Simulation summary

- wurtzite AlAs (space group P63mc): GW (G₀W₀@PBE) calculated band gap 2.4 eV; vs observed: AlAs (cubic, F-43m): band gap = 2.16 eV (indirect)
- rock-salt PbSe (space group Fm-3m): DFT-PBEsol calculated band gap 0.2 eV; vs observed: band gap = 0.26 eV (295 K, optical absorption edge)
- ideal beta-cristobalite SiO2, ε_[001] = -1.2%, uniaxial: DFT-PBE calculated band gap 5.4 eV; vs observed: unstrained SiO2 (phase not stated): band gap = 9.0 eV (300 K)
- Ti4Se5Te3 (space group Pm, monoclinic), fixed Mo4Se5Te3 cell: HSEsol calculated band gap 0.0 eV
- Si2CSn (space group R3m, rhombohedral): DFT (LDA) calculated band gap 0.0 eV
- HfSSe (space group P3m1), -1.5% uniaxial strain along [1-100]: PBE+D3(BJ) calculated band gap 0.4 eV
- InAlZr4 (space group P-6m2, hexagonal): DFT-PBE calculated band gap 0.0 eV
- In3Sc3YN7 (space group I4mm, tetragonal), under +5.4% shear between [110] and [001]: DFT-PBE calculated band gap 0.3 eV